Computed values

hexagonal Al$_2$CaO$_4$
functional: r2SCAN meta-GGA
shear modulus: 46 GPa
Young's modulus: 117 GPa

BaSr5As3 (P-1)
functional: r2SCAN meta-GGA
volume: 36 Å³/atom

Ba$_2$NaKS$_3$ (#160)
functional: r²SCAN+rVV10
shear modulus: 17 GPa
Young's modulus: 42 GPa

AgCu$_5$Co$_4$La$_2$ (#65)
functional: r2SCAN meta-GGA
remark: the magnetic order is undecided
largest atomic moment: 1.74 μB
magnetisation: 0.17 T
size of the spin polarisation at Fermi level: 2 %
lead of parallel spins over the best other order: -14 meV per magnetic atom

tetragonal FeS
functional: BEEF-vdW
volume: 19 Å³/atom
measured: volume 16.98 Å³/atom (diffraction)

AlAsO4 (P3121), (01-11) surface
functional: r2SCAN meta-GGA
surface energy: 1.0 J/m2

Zn$_2$AlO$_6$As (#11)
functional: r²SCAN+rVV10
energy of formation: -2.0 eV/atom

Ta$_2$EuS$_6$ (#60)
functional: r2SCAN meta-GGA
density: 5.88 g/cm³
energy above competing phases: 50 meV/atom
cohesive energy: 5.34 eV/atom

Ag6O(SeO4)2 (Fm-3m), no spin
functional: HSE06 hybrid DFT
volume: 15 Å³/atom

PbPd$_2$Na(331) surface (#225)
functional: r²SCAN+rVV10
surface energy: 0.8 J/m2

Sn$_5$Si (#1)
functional: r2SCAN meta-GGA
net moment: 0.0 μB/atom

GeSe (R-3m)
functional: r²SCAN+rVV10
volume: 24 Å³/atom
measured: GeSe (Pnma): volume 22.57 Å³/atom (diffraction)

Fe2P-type Pd$_2$Si
functional: r2SCAN meta-GGA
volume: 14 Å³/atom
measured: volume 13.94 Å³/atom (diffraction)

MnAuSn (F-43m)
functional: r2SCAN meta-GGA
net moment: 1.4 μB/atom
measured: saturation moment per atom 1.267 μB (saturation magnetisation)

Rh$_2$Ni$_2$O$_5$ (#166)
functional: r²SCAN+U
energy of formation: -1.0 eV/atom

IrAuO$_4$ (#15)
functional: r2SCAN meta-GGA
volume: 16 Å³/atom

Pt$_2$HfMgSb$_2$ (#160)
functional: r²SCAN+rVV10
volume: 21 Å³/atom

Sn$_3$AlAg$_2$Ge$_3$ (#51)
functional: r2SCAN meta-GGA
calculated band gap: 0.0 eV

Mo$_6$SrSe$_6$ (#174)
functional: r²SCAN+rVV10
volume: 22 Å³/atom

Mg7Rh4Sb7 (R3), no spin
functional: r²SCAN+rVV10
volume: 22 Å³/atom

Fe$_{11}$O$_{16}$ (#9)
functional: r²SCAN+U
bulk modulus: 166 GPa

TaNb4Fe4P4 (I4/m), (121) surface
functional: r2SCAN meta-GGA
surface energy: 2.1 J/m2

pyrophanite (MnTiO3) (R-3)
functional: r²SCAN+U
gain of a spin spiral over the lowest collinear order: 0.0 meV per magnetic atom
twist of the spin spiral: 0 ° per nm
angle from collinear of the spiral's nearest spins that turn: 0.00 °
share of a twist's cost that competing couplings take away: 5 %

VAlO$_4$ (#20), nonmagnetic calculation
functional: r2SCAN meta-GGA
density: 1.97 g/cm³
cohesive energy: 6.09 eV/atom